* hexagonal ThIr₃B₂ (P6/mmm, hexagonal): DFT-PBEsol N(E) within ~0.4 eV of E_F 0.368 states/eV per atom
* Sn2GeSiO8 (Imm2): DFT (LDA) average electron effective mass 0.25 mₑ
* calcite-type InBO₃: DFT-PBEsol volume 10.5 Å³/atom [experimental value: volume 10.36 Å³/atom (296 K, diffraction)]
* LiAgF4 (P21/c), (001) surface, 12.1 Å film: DFT (r2SCAN) surface energy γ 0.23 J/m2
* rhombohedral LuScNi₂Sb₂ (R3m, rhombohedral), (112̄0)-oriented surface, d_slab = 4.3 Å: DFT (r2SCAN) E_vac − E_VBM 3.70 eV
* NiAs-type CrSb: DFT-PBEsol net magnetic moment μ 1.43 μB/atom
* HfCo, (110) film, about 9 Å thick, with Ga for the outermost Hf: DFT-PBE net magnetic moment μ 0.34 μB/atom
* WS2, Br substituting for S in a sheet, 1 in 24: RPBE (remark: doubtful: it includes the strain energy of another functional's geometry) ΔE_sub 2.14 eV
* rock-salt YS, (001)-oriented surface, d_slab = 13.8 Å: PET-MAD-S 1.6 (machine-learned potential) surface energy γ 0.60 J/m2
* A15 Zr₃Au (Pm3̄n, cubic), substitutional palladium on the gold site, sublattice concentration 1/8: DFT-PBEsol ΔE_sub 0.33 eV
* trigonal WSeTe (P3̄m1, trigonal), two-dimensional crystal, 3-layer stack: PBE+rVV10L (remark: doubtful) E_vac − E_VBM 4.79 eV
* tetragonal HfO₂, (100)-oriented surface, d_slab = 8.8 Å: DFT (r2SCAN) conduction band minimum below the vacuum level 1.56 eV [experimental value: HfO2 (phase not stated): electron affinity 2.5 eV]